With DFT (r2SCAN), we obtain for CrHf5 (Cmmm, orthorhombic) a heat of formation of 0.14 eV per atom.
Calculations on Ge2Sb2Se5 (Cm, monoclinic) (+1.5% uniaxial strain along [100]) with GW (G0W0@HSE06) yield a calculated energy gap of 0.33 eV.
With DFT (r2SCAN), we obtain for Ta3TiB4 (Pmm2, orthorhombic) (+2.4% uniaxial strain along [001]) an average DOS within approximately ±0.2 eV of the Fermi level of 0.233 states/eV per atom, an E(ε) − E(0) of 8.805 meV per atom and a σ_uniaxial (tensile > 0) of 10.24 GPa.
With SCAN, we obtain for GaSiP (R3m) a volume of 20.1 Å3/atom.
Calculations on MgVN2 (P63/mmc) with PET-OMat-S (machine-learned potential) yield a VRH shear modulus G of 139.2 GPa, a VRH Young's modulus of 344.0 GPa, an elastic stiffness c11 of 433.4 GPa, an elastic stiffness c12 of 150.4 GPa, an elastic stiffness c13 of 74.34 GPa and an elastic stiffness c33 of 488.6 GPa.
With SCAN+rVV10, we obtain for NbPt3Se6Te2 (P3m1) an average DOS within approximately ±0.4 eV of the Fermi level of 0.315 states/eV per atom.
With r2SCAN+D3(BJ), we obtain for Rb2LiAsF6 (Fm-3m) (-3.6% uniaxial strain along [001], other dimensions held) an E(ε) − E(0) of 5.955 meV per atom and a σ_uniaxial (tensile > 0) of -3.407 GPa.
Calculations on InAl2GaP3Sb (Ima2) with DFT (r2SCAN) yield a heat of formation of -0.43 eV per atom.
In experiments on ZnGeP2 (I-42d), the volume is 20.05 Å³/atom (diffraction). With SevenNet-l3i5 (machine-learned potential), we obtain for zinc germanium phosphide (Pmm2, orthorhombic) a volume of 20.4 Å3/atom.
Calculations on KCN (R3m) (at 5 GPa) with TPSS yield an electron effective mass of 0.83 mₑ.
With DFT (LDA), we obtain for SnW2S5Te (Cm, monoclinic) a calculated energy gap of 0.22 eV.
Calculations on RuNbO4 (Cmmm, orthorhombic) (on the lattice of NbGeO4) with v2-sregTM yield a net spin moment of 0.17 μB per atom.